DFT results

[r²SCAN] fluorite-type LaH2 [Fm-3m]: bulk modulus B0 = 64 GPa [expt.: bulk modulus = 66.7 GPa (at room temperature, by high-pressure x-ray diffraction)]
[PBEsol] Cs-Au compound CsAu [Pm-3m, No. 221], biaxially strained by +1.2% in the (110) plane (remark: doubtful): electron band mass = 0.22 m_0
[LDA] Ag-Al compound AgAl₄ [I4/m, No. 87]: volume per atom = 15.9 Å^3/atom
[PET-OMAD-S (machine-learned potential)] bcc Ta, biaxially strained by +1% in the (001) plane: E_strained − E_unstrained = 1.211 meV atom⁻¹, average of the two in-plane principal stresses (tension taken as positive) = 1.110 GPa